Calculated properties

Formula  Symmetry  Case  Method  Remark  Result  measured
SrGaN  P4/nmm  -  r²SCAN  -  lattice parameter along the a axis 3.809 angstrom; c 7.755 angstrom; ρ 5.057 g/cc; average nearest-neighbor distance 2.105 angstrom; minimum distance between any two atoms 1.846 angstrom  -
Cu5Si  Cm  -  r²SCAN  -  lattice parameter along the a axis 9.296 angstrom; unit cell dimension b 2.636 angstrom; c 5.915 angstrom  -
lonsdaleite silicon  -  -  HSE  -  lattice parameter along the a axis 3.830 angstrom; c 6.331 angstrom; ρ 2.319 g/cc; average nearest-neighbor distance 2.351 angstrom; shortest distance between non-H atoms 2.351 angstrom  a = 3.8, c = 6.28 Å (δ-Si, α-La type, decompressed from β-Si); Si (α): density = 2.33 g/cm³ (298 K)
PtPd₈As₂  P1̄  -  r²SCAN  -  lattice parameter along the a axis 4.064 angstrom; unit cell dimension b 6.417 angstrom; c 7.357 angstrom  -
InAl₇P₂As₆  R3m  -  r²SCAN  -  lattice parameter along the a axis 4.016 angstrom; c 78.75 angstrom  -
BaOsCoO6  P312  -  r²SCAN  -  lattice parameter along the a axis 5.085 angstrom; c 5.645 angstrom  -
Hf₂Ni₂Au  P4/mbm  -  r²SCAN  -  lattice parameter along the a axis 6.964 angstrom; c 3.245 angstrom; ρ 14.17 g/cc; average nearest-neighbor distance 2.566 angstrom; minimum distance between any two atoms 2.459 angstrom  -
ScFe2CP  Cmcm  -  r²SCAN  -  lattice parameter along the a axis 3.486 angstrom; unit cell dimension b 10.19 angstrom; c 6.472 angstrom  -
TaAlB  C2/c  -  r²SCAN  -  lattice parameter along the a axis 3.308 angstrom; unit cell dimension b 14.57 angstrom; c 3.098 angstrom  -
La₄PdAg₃  P4/mmm  Au_Ag (14-fold site), 1 out of 12  r²SCAN  -  lattice parameter along the a axis 3.764 angstrom; c 15.18 angstrom; ⟨dNN⟩ (dopant site, 14-fold coordination) 3.510 angstrom; relative change in volume per atom -0.280 %  -
Pb₅SnS₃Se₃  Pm  -  r²SCAN  -  lattice parameter along the a axis 7.451 angstrom; unit cell dimension b 4.274 angstrom; c 10.53 angstrom  -
B11 TiAu  -  Pb_Au, 1 out of 16  r²SCAN  -  lattice parameter along the a axis 3.338 angstrom; c 6.122 angstrom; ⟨dNN⟩ (dopant site, 14-fold coordination) 3.051 angstrom; relative change in volume per atom 1.359 %  -
Cd₄ZnTe₅  Cm  S_Te (site 3 of 5), 1 out of 15  r²SCAN  -  lattice parameter along the a axis 15.02 angstrom; unit cell dimension b 4.533 angstrom; c 11.14 angstrom; ⟨dNN⟩ (dopant site, 4-fold coordination) 2.539 angstrom; relative change in volume per atom -2.194 %  -
SnGe6Si  Cm  -  r²SCAN  -  lattice parameter along the a axis 15.11 angstrom; unit cell dimension b 4.059 angstrom; c 7.031 angstrom  -
Cs₄RuO₄  I4/m  -  HSE  not the ground state  lattice parameter along the a axis 8.696 angstrom; c 5.992 angstrom; ρ 5.106 g/cc; average nearest-neighbor distance 2.282 angstrom; minimum distance between any two atoms 1.885 angstrom  -
La₂Pt₃AgSi₄  P4̄m2  Ge_Si (site 1 of 3), 12.5% Ge-doped  r²SCAN  -  lattice parameter along the a axis 4.340 angstrom; c 9.965 angstrom; ⟨dNN⟩ (dopant site, 4-fold coordination) 2.511 angstrom; relative change in volume per atom 0.827 %  -
Fe₇GaAl₄  P3̄m1  -  GGA-PBEsol  -  lattice parameter along the a axis 4.043 angstrom; c 10.09 angstrom; ρ 6.610 g/cc; average nearest-neighbor distance 2.428 angstrom; minimum distance between any two atoms 2.395 angstrom  -
MnRh₂Ga  Fm3̄m  Co_Mn, 1 out of 8  r²SCAN  -  lattice parameter along the a axis 6.017 angstrom; ⟨dNN⟩ (dopant site, 8-fold coordination) 2.571 angstrom; relative change in volume per atom -0.177 %  -
MgGeN₂ (magnesium germanium nitride)  I4̄2d  As_N, 1 out of 20  r²SCAN  -  lattice parameter along the a axis 4.750 angstrom; c 8.631 angstrom; ⟨dNN⟩ (dopant site, 4-fold coordination) 2.338 angstrom; relative change in volume per atom 3.825 %  -
MgGeP₂ (magnesium germanium phosphide)  I4̄2d  Mn_Mg, 1 out of 8  r²SCAN  -  lattice parameter along the a axis 5.738 angstrom; c 10.62 angstrom; ⟨dNN⟩ (dopant site, 4-fold coordination) 2.472 angstrom; relative change in volume per atom -0.604 %  -
La4Ti3O12  R-3  Mo substituting for Ti (site 2 of 2), 1 in 6  r²SCAN  -  lattice parameter along the a axis 5.587 angstrom; c 26.17 angstrom; ⟨dNN⟩ (dopant site, 6-fold coordination) 2.012 angstrom; relative change in volume per atom 0.722 %  -
Cu3Au-type PdCu₃  -  Cr_Cu, 1 out of 24  r²SCAN  -  lattice parameter along the a axis 3.682 angstrom; ⟨dNN⟩ (dopant site, 12-fold coordination) 2.630 angstrom; relative change in volume per atom 0.846 %  -
SrPdSi  P2₁3  -  r²SCAN  -  lattice parameter along the a axis 6.527 angstrom  a = 6.5 Å
UNCl (uranium nitride chloride)  P4/nmm  S_N, 1 out of 8  GGA-PBEsol  -  lattice parameter along the a axis 3.907 angstrom; c 6.862 angstrom; ⟨dNN⟩ (dopant site, 4-fold coordination) 2.502 angstrom; relative change in volume per atom 3.282 %  -
Ba₂La₂CoTe₂O₁₂  R3̄  -  r²SCAN  -  lattice parameter along the a axis 5.713 angstrom; c 27.73 angstrom  a = 5.693 Å (295 K, powder X-ray diffraction)
Ga₂PAs  R3  Hg_Ga (site 3 of 4), 6.25% Hg-doped  r²SCAN  -  lattice parameter along the a axis 9.637 angstrom; c 11.89 angstrom; ⟨dNN⟩ (dopant site, 4-fold coordination) 2.589 angstrom; relative change in volume per atom 0.944 %  -
rock-salt TaC  Fm-3m  Ag substituting for Ta, 1 in 27  r²SCAN  -  lattice parameter along the a axis 4.472 angstrom; ⟨dNN⟩ (dopant site, 6-fold coordination) 2.345 angstrom; relative change in volume per atom 0.641 %  -
Ta₃B₄  Immm  Sr_Ta (7-fold site), 1 out of 15  r²SCAN  -  lattice parameter along the a axis 3.141 angstrom; unit cell dimension b 3.328 angstrom; c 14.19 angstrom; ⟨dNN⟩ (dopant site, 7-fold coordination) 2.532 angstrom; relative change in volume per atom 2.801 %  -
WGe₂ (tungsten digermanide)  I4/mmm  Na_W, 1 out of 9  r²SCAN  -  lattice parameter along the a axis 3.343 angstrom; c 8.267 angstrom; ⟨dNN⟩ (dopant site, 10-fold coordination) 2.788 angstrom; relative change in volume per atom 2.241 %  -
NbV₅Mo₂  I4/mmm  -  r²SCAN  -  lattice parameter along the a axis 6.132 angstrom; c 6.118 angstrom  -
W4MoS6Te4  -  sheet  r²SCAN  -  lattice parameter along the a axis 3.327 angstrom; unit cell dimension b 28.60 angstrom; separation of the outermost nuclei along the surface normal 4.035 angstrom  -
Sr₂PdCu₄Sb₃  C222  Ga_Sb (4-fold site), 1 out of 9  r²SCAN  -  lattice parameter along the a axis 6.261 angstrom; unit cell dimension b 6.273 angstrom; c 10.57 angstrom; ⟨dNN⟩ (dopant site, 4-fold coordination) 2.479 angstrom; relative change in volume per atom -1.152 %  -